{"compound": "AgAsS2", "space_group": "P2_1/c, #14", "method": "HSE06", "calculated Eg^dir [eV]": 1.46, "calculated band gap in the presence of spin-orbit coupling [eV]": 1.22, "measured": "AgAsS2 (phase not stated): smallest direct gap 2.14 eV (293 K, photoconductivity spectral maximum), band gap 2.11 eV (295 K, indirect, polarization parallel to crystal axis, indirect absorption edge)"}
{"compound": "CoCs3F9Zn2", "space_group": "R-3m, #166", "method": "HSE06", "calculated Eg^dir [eV]": 4.72}
{"compound": "Cs3NaNp2O9", "space_group": "P-3m1, #164", "method": "HSE06", "calculated Eg^dir [eV]": 2.78, "calculated band gap in the presence of spin-orbit coupling [eV]": 2.09, "calculated smallest same-k valence-to-conduction gap with SOC [eV]": 2.09}
{"compound": "AgCr5S8", "space_group": "P21/m", "method": "HSE06", "calculated Eg^dir [eV]": 1.38}
{"compound": "trirutile MgO6Ta2", "method": "HSE06", "calculated Eg^dir [eV]": 4.49, "calculated band gap in the presence of spin-orbit coupling [eV]": 4.45, "calculated smallest same-k valence-to-conduction gap with SOC [eV]": 4.49, "measured": "optical gap 4.28 eV (at an unstated temperature, from the absorption edge in transmission, on a single crystal)"}
{"compound": "BaCd2H8K2", "space_group": "R-3m, #166", "method": "HSE06", "calculated Eg^dir [eV]": 4.60, "calculated band gap in the presence of spin-orbit coupling [eV]": 4.40}
{"compound": "BaAu2SnS4", "space_group": "C2221", "method": "HSE06", "calculated Eg^dir [eV]": 1.81, "calculated band gap in the presence of spin-orbit coupling [eV]": 1.39, "calculated smallest same-k valence-to-conduction gap with SOC [eV]": 1.74}
{"compound": "AsCs2LiS4", "space_group": "Fddd, #70", "method": "r²SCAN+rVV10", "calculated Eg^dir [eV]": 2.44}
{"compound": "CeLi2Se4Y", "space_group": "P2/m, #10", "method": "HSE06", "calculated Eg^dir [eV]": 2.40}
{"compound": "CaGeO5Ti", "space_group": "C2/c, #15", "method": "HSE06", "calculated Eg^dir [eV]": 4.53, "calculated band gap in the presence of spin-orbit coupling [eV]": 4.48}
{"compound": "AcTh2GeN5", "space_group": "I4/mcm", "method": "r2SCAN", "calculated Eg^dir [eV]": 2.23, "calculated band gap in the presence of spin-orbit coupling [eV]": 2.11}
{"compound": "Cl6CoLi2Mn", "space_group": "R3, #146", "method": "HSE06", "calculated Eg^dir [eV]": 4.08}
{"compound": "AuF2Li", "space_group": "R-3m, #166", "method": "HSE06", "calculated Eg^dir [eV]": 3.54, "calculated band gap in the presence of spin-orbit coupling [eV]": 2.07, "calculated smallest same-k valence-to-conduction gap with SOC [eV]": 3.19}
{"compound": "Ca2F2Po", "space_group": "I4/mmm, #139", "method": "HSE06", "calculated Eg^dir [eV]": 2.80, "calculated band gap in the presence of spin-orbit coupling [eV]": 1.65, "calculated smallest same-k valence-to-conduction gap with SOC [eV]": 2.08}
{"compound": "FrHSe", "space_group": "I4/m, #87", "method": "HSE06", "calculated Eg^dir [eV]": 3.71, "calculated band gap in the presence of spin-orbit coupling [eV]": 3.53, "calculated smallest same-k valence-to-conduction gap with SOC [eV]": 3.53}
{"compound": "CsGdPo2", "space_group": "R-3m", "method": "HSE06", "calculated Eg^dir [eV]": 1.78, "calculated band gap in the presence of spin-orbit coupling [eV]": 0.96}